DFT results

At the GGA-PBEsol level, AgCu2Al [Pm] (-1.2% uniaxial deformation along [010]) shows a density of states within about 0.2 eV of the Fermi level of 0.278 states/eV per atom and a uniaxial stress, positive in tension of -1.175 GPa.
At the GAM level, ordered SrMg0.5Hg1.5 [Cm] shows a density of states within about 0.2 eV of the Fermi level of 0.697 states/eV per atom.
According to DFT-LDA, CsCl-type iron monoaluminide has a density of states within about 0.2 eV of the Fermi level of 1.141 states/eV per atom, a mean Fermi velocity of 3.213 10⁵ m/s, a spin polarisation near the Fermi level of -54.23 % and a largest spin moment on one atom of 0.606 μB. Experiment gives it an ordered moment of 0 μB (for Fe).
According to HSE, AlB2-type zirconium boride [P6/mmm] (uniaxially strained by +2% along [0001], zero transverse strain) has a density of states within about 0.2 eV of the Fermi level of 0.081 states/eV per atom, an energy relative to the unstrained cell of 5.797 meV/atom and a uniaxial stress, positive in tension of 8.967 GPa.
At the r²SCAN level, HfTi4C5 [R-3m] (+3% uniaxial strain along [11-20], other dimensions held) shows a density of states within about 0.2 eV of the Fermi level of 0.135 states/eV per atom, an energy relative to the unstrained cell of 14.36 meV/atom and a uniaxial stress, positive in tension of 14.06 GPa.
According to r2SCAN+D4, BaCuAlH6 [F-43m] has a density of states within about 0.2 eV of the Fermi level of 0.071 states/eV per atom.
According to r2SCAN-L, Ti2MoGe2Si4 [C222] ((100) plane strained biaxially by +1.5%, remaining dimensions unchanged) has a density of states within about 0.2 eV of the Fermi level of 0.326 states/eV per atom.
At the rev-vdW-DF2 level, Hf2CSe [P6_3/mmc] shows a density of states within about 0.2 eV of the Fermi level of 0.176 states/eV per atom.
According to r2SCAN-L, Ni3In2 [P-3m1] has a density of states within about 0.2 eV of the Fermi level of 0.816 states/eV per atom.
According to r2SCAN+rVV10, ScTiPd [P-62m] (on the lattice of ScTiNi) has a density of states within about 0.2 eV of the Fermi level of 0.676 states/eV per atom.
According to GGA-PBEsol, Hf5Cd4Al [P4/mmm] has a density of states within about 0.2 eV of the Fermi level of 0.881 states/eV per atom.
According to r²SCAN, CaNi2GeSi [P4/nmm] has a density of states within about 0.2 eV of the Fermi level of 0.498 states/eV per atom, a shear modulus (Hill average) of 47.87 GPa, a Young's modulus (Hill average) of 126.0 GPa, an elastic constant C11 of 187.6 GPa, an elastic constant C13 of 93.24 GPa and an elastic constant C33 of 172.8 GPa.
At the SCAN level, WCrPd4 [P4/mmm] (on the lattice of WMoPd4) shows a density of states within about 0.2 eV of the Fermi level of 0.942 states/eV per atom.
According to MS-PBEl, InMoN2 [Pmm2] has a density of states within about 0.2 eV of the Fermi level of 0.462 states/eV per atom and a mean Fermi velocity of 4.055 10⁵ m/s.
At the HSE12 level, SrRhIrGe2 [I-4m2] shows a density of states within about 0.2 eV of the Fermi level of 0.177 states/eV per atom.
According to MS-PBEl, Nb2WMo4 [Fmm2] (pressure: 6 GPa) has a density of states within about 0.2 eV of the Fermi level of 0.527 states/eV per atom.
At the BLYP level, Pt5SnSb [P4/mmm] (pressure: 12 GPa) shows a density of states within about 0.2 eV of the Fermi level of 0.403 states/eV per atom.
At the GGA-PBEsol level, AuIn4P2 [C2/m] shows a density of states within about 0.2 eV of the Fermi level of 0.345 states/eV per atom.
According to r²SCAN, W5Mo [C2/m] has a density of states within about 0.2 eV of the Fermi level of 0.432 states/eV per atom.
According to r²SCAN, CuPdSn6 [R-3] (on the lattice of CuAuSn6) has a density of states within about 0.2 eV of the Fermi level of 0.433 states/eV per atom.
At the r²SCAN level, Ta6FeP2 [P-62m] shows a density of states within about 0.2 eV of the Fermi level of 0.658 states/eV per atom, a shear modulus (Hill average) of 103.5 GPa, a Young's modulus (Hill average) of 270.6 GPa, an elastic constant C11 of 380.9 GPa, an elastic constant C12 of 168.5 GPa and an elastic constant C13 of 167.4 GPa.
At the HSE12+SOC level, Y2TaMoCSi2 [Cm] (same cell size and shape as Y2CrMoCSi2) shows a density of states within about 0.2 eV of the Fermi level of 0.252 states/eV per atom.
According to GGA-PBEsol, Fe4CoMn3 [P4/mmm] (remark: doubtful) has a density of states within about 0.2 eV of the Fermi level of 1.159 states/eV per atom, a spin polarisation near the Fermi level of -17.59 % and a largest spin moment on one atom of 1.623 μB.
At the GGA-PBEsol level, FePd8 [I4/mmm] (same cell size and shape as FeCo8) shows a density of states within about 0.2 eV of the Fermi level of 0.843 states/eV per atom, a spin polarisation near the Fermi level of -3.47 % and a largest spin moment on one atom of 2.817 μB.